{"compound": "CaCu3Se3", "space_group": "R-3", "system": "Pb-for-Ca substitution, site fraction 1/4", "method": "r2SCAN+rVV10", "remark": "doubtful: it includes the strain energy of another functional's geometry", "energy of substitution [eV]": 3.47}
{"compound": "HfTi2SiC4", "space_group": "P3m1", "system": "In-for-Ti substitution (site 1 of 2), site fraction 1/8", "method": "r²SCAN", "total spin magnetic moment of the cell [μB]": 1, "largest atomic spin magnetic moment [μB]": 0.114}
{"compound": "CaMn2NAs", "space_group": "Cmcm", "system": "neutral Mn-on-Ca antisite, supercell of 30 atoms", "method": "r²SCAN", "average outward displacement of the defect's nearest neighbors [Å]": -0.027, "maximum atomic displacement in the host lattice [Å]": 0.165}
{"compound": "Ta4CoAl", "space_group": "P4/mcc", "system": "neutral Co-on-Al antisite, 24-atom supercell, elemental reference states", "method": "optPBE-vdW", "remark": "doubtful: it includes the strain energy of another functional's geometry", "E_form [eV]": -0.05}
{"compound": "SrY2Te4", "space_group": "Cmcm", "system": "(110)-oriented surface, 8.3 Å thick film", "method": "GGA-PBEsol", "VBM depth below vacuum [eV]": 5.29}
{"compound": "CsInBr3", "space_group": "P-1", "method": "GGA-PBEsol", "theoretical band gap Eg [eV]": 2.65}
{"compound": "Rb2Sb2SSe3", "space_group": "P1", "system": "Br-for-Se substitution (site 2 of 3), site fraction 1/12", "method": "GGA-PBEsol", "total spin magnetic moment of the cell [μB]": 1, "largest atomic spin magnetic moment [μB]": 0.271}
{"compound": "In2TeSe", "space_group": "R-3m", "system": "(11-20)-oriented surface, 6.4 Å thick film", "method": "HSE06", "WF [eV]": 4.60}
{"compound": "Sn3Ge7Si6", "space_group": "Cm", "system": "neutral Sn vacancy (site 3 of 3), supercell of 32 atoms", "method": "GGA-PBEsol", "near-Fermi-level density of states (DOS, window half-width ≈ 0.4 eV) [states/eV per atom]": 0.180}
{"compound": "Zr5Ni3", "space_group": "P-4m2", "method": "r²SCAN", "ρ_calc [g/cm³]": 7.377, "mean nearest-neighbour (NN) spacing [Å]": 2.641, "lattice parameter a [Å]": 5.277, "c [Å]": 5.110, "mean bond length at the Ni site for 2-fold coordination [Å]": 2.723}
{"compound": "NbVAu10", "space_group": "C2/m", "method": "HSE06", "remark": "not the ground state", "theoretical band gap Eg [eV]": 0.00}
{"compound": "Ca2Ir2In", "space_group": "P4/mbm", "system": "(100)-oriented surface, 13.7 Å thick film", "method": "LDA", "remark": "doubtful: it includes the strain energy of another functional's geometry", "surface energy per unit area [J/m2]": 1.53}
{"compound": "PtAuAl4", "space_group": "P4/mmm", "system": "Pb substituting for Al, 1 in 16", "method": "AM05", "near-Fermi-level density of states (DOS, window half-width ≈ 0.4 eV) [states/eV per atom]": 0.353}
{"compound": "YAg4Al8", "space_group": "C2/m", "system": "neutral Al vacancy (14-fold site), 26-atom supercell, elemental reference states", "method": "PET-OMat-S (machine-learned potential)", "E_form [eV]": 0.61}
{"compound": "Zr4SnC2Sb", "space_group": "P-6m2", "system": "(11-20)-oriented surface, 8.4 Å thick film", "method": "MS0", "WF [eV]": 3.62}
{"compound": "Y2Pd4ZnSi3", "space_group": "P-4m2", "system": "Au-for-Zn substitution, site fraction 1/4", "method": "r²SCAN", "energy of substitution [eV]": 0.77}
{"compound": "Nb5Se4", "space_group": "I4/m", "system": "(001)-oriented surface, 6.8 Å thick film", "method": "LDA", "theoretical band gap Eg [eV]": 0.00, "observed": "bulk Nb5Se4 (I4/m): band gap 0 eV (a metal, no gap)"}
{"compound": "Li2Al2SeTe3", "space_group": "C2", "method": "AM05", "E_f [eV per atom]": -0.74}
{"compound": "TeO2", "space_group": "Pmc21", "method": "rev-vdW-DF2", "optical absorption threshold at 10 per micron [eV]": 3.422, "R(589 nm) [%]": 19.98, "refractive index at a wavelength of 589 nm": 2.616, "extinction coefficient at 589 nm": 0.000, "refractive index at a wavelength of 193 nm": 1.780, "extinction coefficient at 193 nm": 1.815, "observed": "TeO2 (P41212): refractive index 2.35"}
{"compound": "high-pressure δ-V2O5", "system": "As-for-vanadium substitution, site fraction 1/8", "method": "HSE06", "lattice parameter a [Å]": 11.84, "cell length b [Å]": 4.652, "c [Å]": 5.279, "average distance from the dopant site to its 3 nearest neighbors [Å]": 1.783, "relative change in volume per atom [%]": -1.180}
{"compound": "ScGeO", "space_group": "P4/nmm", "system": "(100) surface, 3.7 Å film", "method": "mBEEF", "remark": "doubtful", "near-Fermi-level density of states (DOS, window half-width ≈ 0.2 eV) [states/eV per atom]": 0.443}
{"compound": "Ti5Ta2Nb", "space_group": "Fmm2", "system": "neutral Ta-on-Nb antisite, 32-atom cell", "method": "r²SCAN", "near-Fermi-level density of states (DOS, window half-width ≈ 0.4 eV) [states/eV per atom]": 1.247}
{"compound": "MgPbS2", "space_group": "R-3m", "system": "(11-20)-oriented surface, 7.8 Å thick film", "method": "r²SCAN", "CBM depth below vacuum [eV]": 2.95}
{"compound": "SrAgTaS4", "space_group": "P21/m", "method": "SevenNet-0 (machine-learned potential)", "remark": "doubtful: it relaxed to a cell whose proportions differ from the given one's by over 8%", "Voigt–Reuss–Hill shear modulus [GPa]": 5.02, "VRH-averaged elastic modulus E [GPa]": 13.24, "ν (Hill average)": 0.317, "speed of sound (longitudinal, polycrystalline) [km/s]": 2.094, "transverse elastic wave velocity in the polycrystal [km/s]": 1.083, "Debye temperature ΘD from the average sound velocity [K]": 118.9}
{"compound": "V2PdAgS4", "space_group": "P-3m1", "system": "neutral Pd-on-Ag antisite, 32-atom cell, from the pure elements", "method": "vdW-DF-cx", "remark": "doubtful: it includes the strain energy of another functional's geometry", "E_form [eV]": -0.13}
{"compound": "Ca2LaYGa4Ge4", "space_group": "C2/m", "method": "LDA", "near-Fermi-level density of states (DOS, window half-width ≈ 0.4 eV) [states/eV per atom]": 0.349}
{"compound": "BaMg2AuAg", "space_group": "I4mm", "system": "(100) surface, 8.9 Å film", "method": "PBEsol+D3(BJ)", "WF [eV]": 3.30}
{"compound": "Y8IrZn2", "space_group": "P-1", "system": "neutral interstitial Ir, 33-atom supercell, elemental reference states", "method": "HSE06", "remark": "doubtful: it includes the strain energy of another functional's geometry", "E_form [eV]": -1.34}
{"compound": "Ag2CdSiSeTe3", "space_group": "Cm", "system": "(010)-oriented surface, 13.1 Å thick film", "method": "TASK", "theoretical band gap Eg [eV]": 1.63}
{"compound": "Co2Ni3Al3", "space_group": "Amm2", "method": "GGA-PBEsol", "net magnetization [Bohr magnetons per atom]": 0.13}
{"compound": "BaIrGa2", "space_group": "R-3m", "method": "vdW-DF3-opt1", "near-Fermi-level density of states (DOS, window half-width ≈ 0.2 eV) [states/eV per atom]": 0.715, "⟨vF⟩ [10⁵ m/s]": 5.148}
{"compound": "Zr5Ge3N", "space_group": "P63/mcm", "system": "B-for-N substitution, site fraction 1/4", "method": "PET-OMat-S (machine-learned potential)", "energy of substitution [eV]": 2.26}